According to HISS, rutile ruthenia (ε_biax = -2.25% in the (001) plane) has a mean atomic volume of 10 Å³/atom. In experiments on unstrained RuO2 (P42/mnm), the volume is 10.46 Å³/atom (diffraction).
According to hybrid DFT (HSE06), BaCdCuAs2 in I-4m2, tetragonal has a mean atomic volume of 23 Å³/atom.